r²SCAN+D3(BJ) run on Al3InS4 (#186) finished: conduction-band effective mass = 0.59 m0
OFR2 run on BiSe6Sr2Ti (#148) (remark: doubtful: it includes the strain energy of another functional's geometry) finished: E_form = -1.17 eV/atom
PET-OMat-S (machine-learned potential) run on Si4Ta5Zr (#83) (remark: without LO-TO splitting) finished: highest-frequency Γ mode without LO–TO splitting = 448 cm⁻¹
PET-MAD-S 1.6 (machine-learned potential) run on AgBi2Pd9 (#123) finished: compression modulus = 136 GPa
SCAN0 run on MgPb3S2SeTe (#1), at 1 GPa finished: calculated min. direct gap = 2.347 eV
PBEsol+DMFT run on AgCrZr2 (#123), -2% biaxial strain in the (001) plane finished: maximum long-time d-shell magnetic moment in the paramagnetic phase = 0.582 Bohr magnetons, max. d-shell μ_inst = 2.026 Bohr magnetons, quasiparticle mass renormalization = 1.272
DFT-r2SCAN run on MoNi2W (#123), on the lattice of WMoRu2 finished: elastic modulus C13 = 107.0 GPa, elastic modulus C33 = 210.1 GPa, elastic modulus C44 = 102.2 GPa, ν_H = 0.296, longitudinal wave speed c_L in a polycrystal = 4.637 km s⁻¹, polycrystalline transverse sound velocity = 2.497 km s⁻¹
DFT-HSE06 run on LiZrNiIn (P4/nmm) (remark: doubtful: it includes the strain energy of another functional's geometry) finished: total-energy difference E − E(ordered F-43m) = 224.2 meV atom⁻¹
DFT-HSE06 run on Pb5H10N2Te2 (C2/c), at 6 GPa finished: conduction-band effective mass = 0.41 m0
DFT-PBEsol run on Cd5Se4Te (#139) finished: average DOS within approximately ±0.2 eV of the Fermi level = 0.278 states/eV per atom
PET-OMat-S+D3(BJ) (machine-learned potential) run on IF5 (Cmc21) finished: V/N = 17.0 Å³ per atom; vs experiment: IF5 (C2/c): volume 15.91 Å³/atom (diffraction)
mTASK run on As3Be2BiSi2 (#5) finished: directionally averaged hole effective mass (harmonic mean) = 0.215 m0, median photon energy of the optical transitions = 5.272 eV